Computed values

formula & space group & system & theory & remark & result & measured \\
\hline
K$_4$Nb$_6$O$_{17}$ & Pna2$_1$, orthorhombic & - & B3LYP & - & calculated smallest valence-to-conduction band separation at the same k-point 4.60 eV & band gap = 3.4 eV (layered structure) \\
AlTi4N3 & P63/mmc & - & AM05 & - & elastic stiffness coefficient c$_{33}$ 388 GPa; elastic stiffness coefficient c$_{44}$ 170 GPa; elastic stiffness coefficient c$_{66}$ 163 GPa & - \\
Na$_2$ZnGe$_2$Se$_6$ & I4/mcm, tetragonal & at the r2SCAN+rVV10 geometry & QSGW & - & calculated electronic band gap 3.3 eV & Na2ZnGe2Se6 (tetragonal): band gap = 2.36 eV \\
BiCdO2Cl & P21/m & - & r2SCAN0 & - & calculated electronic band gap 5.2 eV & - \\
Sc3CrO6 & R-3 & - & r2SCANh & - & spin magnetic moment of Cr 2.46 μ_B & - \\
Heusler Ni$_2$VSn & Fm$\bar{3}$m, cubic & - & optB88-vdW & in its own antiferromagnetic order & magnetic moment per atom 0.0 μB/atom & - \\
La2MgTiO6 & P21/c & - & revPBE+D3 & - & high-frequency dielectric constant 5.19 & - \\
α-KHF$_2$ & I4/mcm, tetragonal & - & RPBE & the highest polar mode's & Γ-point TO mode frequency 1322 cm⁻¹ & - \\
cubic perovskite KMnF$_3$ & Pm$\bar{3}$m, cubic & - & HSE06 & - & orientation-averaged shear modulus G 30.5 GPa; polycrystalline Young's modulus E 79.3 GPa; polycrystalline Poisson's ratio ν 0.301; elastic stiffness coefficient c$_{11}$ 119 GPa; elastic stiffness coefficient c$_{12}$ 40.0 GPa; elastic stiffness coefficient c$_{13}$ 40.0 GPa & shear modulus = 30.96 GPa (cubic perovskite, 298 K, Hill average of single-crystal elastic constants, ultrasonic pulse), Poisson's ratio = 0.294 (cubic perovskite, 298 K, Hill average of single-crystal elastic constants, ultrasonic pulse), C11 = 115.3 GPa (perovskite, 293 K, sound velocity), C12 = 40.5 GPa (cubic, single crystal, Brillouin scattering) \\
EuPO$_4$ & P2$_1$/c, monoclinic & - & AM05 & - & a-axis lattice constant 6.358 Å; cell length b 6.925 Å; lattice parameter c 8.053 Å; β 125.88 ° & b = 6.864 Å (powder X-ray diffraction, on the paper's own axes) \\
antifluorite K2Se & Fm-3m & - & PBE & - & mean atomic volume 39 Å^3/atom & volume = 37.69 Å³/atom (diffraction) \\
rock-salt BaO & - & - & r2SCAN+D4 & - & highest vibrational frequency at Γ including longitudinal-transverse optical splitting 407 cm⁻¹; longitudinal optical phonon frequency at the Γ point 407 cm⁻¹ & zone-centre LO phonon = 425 cm⁻¹ (cubic) \\
Tl$_3$CuNb$_2$Se$_{12}$ & P2$_1$/c, monoclinic & - & vdW-DF3-opt2 & - & E$_{form}$ -0.4 eV atom⁻¹ & - \\
NdTe2 & P4/nmm & - & HSE06+D3 & - & E$_{form}$ -1.6 eV atom⁻¹ & - \\
CaZnOS & P63mc & on the r2SCAN structure & G0W0@r2SCAN & - & calculated smallest valence-to-conduction band separation at the same k-point 4.60 eV & band gap = 4.27 eV (powder, diffuse reflectance) \\
Ba$_4$Ru$_3$O$_{10}$ & Cmce, orthorhombic & - & rVV10 & - & spin magnetic moment of Ru 0.86 μ_B & ordered moment = 1 μB (for Ru, neutron powder diffraction) \\
Cs$_2$SnP$_2$Se$_6$ & P2$_1$/c, monoclinic & at the r2SCAN+rVV10 geometry & HSE06 & - & calculated smallest valence-to-conduction band separation at the same k-point 2.71 eV & band gap = 2.06 eV (monoclinic) \\
Bi$_3$FeMo$_2$O$_{12}$ & C2/c, monoclinic & - & LDA & - & ε(0) 25 & - \\
Cs$_2$HgSe$_2$ & Pbam, orthorhombic & - & rVV10 & - & E$_{form}$ -0.9 eV atom⁻¹ & - \\
AsSeI & P2$_1$/c, monoclinic & - & MS2 & - & mean atomic volume 32 Å^3/atom & volume = 30.09 Å³/atom (diffraction) \\
NaYbP$_2$S$_6$ & P$\bar{1}$, triclinic & - & r2SCANh & - & calculated electronic band gap 0.6 eV & - \\
NiO & Fm-3m & on the r2SCAN+U structure & HISS & - & calculated smallest valence-to-conduction band separation at the same k-point 6.15 eV & NiO (R-3m): band gap = 4.0 eV (powder, O K-edge x-ray emission and absorption) \\
Zn$_3$P$_2$S$_8$ & P$\bar{4}$n2, tetragonal & - & r2SCAN0 & - & E$_{form}$ -0.6 eV atom⁻¹ & - \\
X2 phase Y$_2$SiO$_5$ & - & - & PBEsol & - & calculated electronic band gap 4.8 eV & optical gap = 6.69 eV (8 K) \\